Benchmark for C7H10N2O2 (P-1)

### Volume
| source | value | notes |
|---|---|---|
| r²SCAN+rVV10 | 8.128 Å³/atom | calculated |
| PET-MAD-S 1.6+D3(BJ) (machine-learned potential) | 8.334 Å³/atom | calculated |
| expt. | 9.67 Å³/atom | 293 K, diffraction |
| expt. | 8.66 Å³/atom | 150 K, diffraction |
| expt. | 9.08 Å³/atom | diffraction |